First-principles data

Compound  Symmetry  System  Theory  Remark  Result  measured
CdHgTe2  I-42d  (110) surface, 6.9 Å film  HSE06 hybrid DFT  -  calculated smallest direct gap 1.776 eV  -
Sc4Se4TeS  C2/m  -  rev-vdW-DF2  -  volume 24.5 Å³ per atom  -
Zr4Ir4Si3Ge  Pm  -  SevenNet-0 (machine-learned potential)  -  formation energy -1.05 eV per atom  -
MnNi2Ga3  P4/mmm  (110) surface plane, 7.7-Å-thick slab  r2SCAN meta-GGA  -  net magnetic moment 0.53 μB per atom  -
Hf6CN5  R-3  neutral point defect V_{N} (site 1 of 3), 48-atom simulation cell, with respect to the elemental phases  PET-OMAD-S (machine-learned potential)  -  formation energy 3.41 eV  -
Sc2C3N6  R-3c  point defect Ga_{C}, 1 in every 12 substituted  HSE06 hybrid DFT  -  lattice constant a 5.997 Å; lattice constant c 29.27 Å; mean distance from the doped site to its 2 nearest neighbours 1.721 Å; change in volume per atom 1.735 %  -
orthorhombic SiSe2  -  point defect Ru_{Si}, 1 in every 12 substituted  optPBE-vdW  -  net spin moment of the cell 2 μB; largest spin moment on one atom 1.063 μB  -
MgH2OCl2  Pnma  -  MACE-MPA-0+D3(BJ) (machine-learned potential)  -  formation energy -1.70 eV per atom  formation enthalpy -231.03 kcal/mol (298 K)
RbCaVCl6  P312  -  r2SCAN meta-GGA  doubtful: the run may have ended in a false, metastable or unconverged electronic or spin state  calculated widest gap near the Fermi level 2.292 eV; calculated gap between filled and empty levels 0.000 eV  -
Nb3V3Pt2  R32  (10-10) surface plane, 6.1-Å-thick slab  DFT (PBEsol)  -  density of states within about 0.2 eV of the Fermi level 1.337 states/eV per atom  -
YGaI  P-3m1  two-dimensional crystal, 1-layer  rSCAN  -  density of states within about 0.2 eV of the Fermi level 0.212 states/eV per atom  -
HfCoAl2  Cmcm  (001) surface plane, 9.9-Å-thick slab  DFT-LDA  doubtful: it includes the strain energy of another functional's geometry  surface energy 2.30 J/m²  -
ZrCo4Pd  F-43m  neutral point defect Zr_{Pd}, cell size N_atoms = 24  HSE06 hybrid DFT  -  density of states within about 0.4 eV of the Fermi level 0.468 states/eV per atom; spin polarisation near the Fermi level -13.80 %; net spin moment of the cell 27.45 μB; largest spin moment on one atom 2.047 μB  -
Y4Sb3Te  Cmmm  -  PET-OMat-S (machine-learned potential)  -  bulk modulus 60 GPa  -
AuAlS2  P2/c  (010) surface plane, 10.6-Å-thick slab  r2SCAN meta-GGA  -  calculated smallest direct gap 1.936 eV  -
Cd2ZnSSe2  P3m1  (11-20) surface, 6.2 Å film  r2SCAN meta-GGA  -  calculated smallest direct gap 2.127 eV  -
MgAu7Al2  Fmmm  point defect Ag_{Au} (11-fold site), 1 in every 21 substituted  HSE06 hybrid DFT  -  density of states within about 0.4 eV of the Fermi level 0.250 states/eV per atom  -
MoRu3Si2  P4/mmm  (101) surface, 11.0 Å film  DFT-LDA  doubtful: it includes the strain energy of another functional's geometry  surface energy 3.08 J/m²  -
LiBeN  P21/c  point defect As_{N}, 1 in every 16 substituted  r2SCAN meta-GGA  -  calculated widest gap near the Fermi level 2.760 eV; calculated gap between filled and empty levels 2.760 eV  -
Hf3Zn2  P4/mmm  (110) surface, 9.1 Å film  WC  -  calculated band gap 0.00 eV  -
BaPd4Ge4  I4/m  (001) surface plane, 7.2-Å-thick slab  SCAN+rVV10  -  work function 4.20 eV  -
K2NaScF6  -  film, in (100) orientation,, about 12 Å thick, with bromine in place of the outermost fluorine  DFT-LDA  -  ionization potential 7.59 eV  -
Sr2CoGe2O7  P-421m  -  DD-r2SCANH  -  calculated gap between filled and empty levels 4.408 eV; largest spin moment on one atom 2.622 μB  ordered moment 2.81 μB (for Co, 2.5 K, neutron powder diffraction)
Ta5Ti  P-6m2  -  vdW-DF2  -  density of states within about 0.4 eV of the Fermi level 1.147 states/eV per atom  -